First-principles data

A sheet of rhombohedral CrCl3 (R-3) (2 layers) was studied in GW (G0W0 from r2SCAN), where its theoretical electronic band gap equals 4.85 eV. When CrCl3 (2D monolayer of edge-sharing CrCl6 octahedra, R-3) is measured, the band gap is 2.68 eV (monolayer, film, 4.3 K, scanning tunnelling spectroscopy).

The (100) face of InIr2Zr (I4/mmm) (4.3 Å film) was studied in HSE12s+SOC, where its work function φ equals 4.00 eV.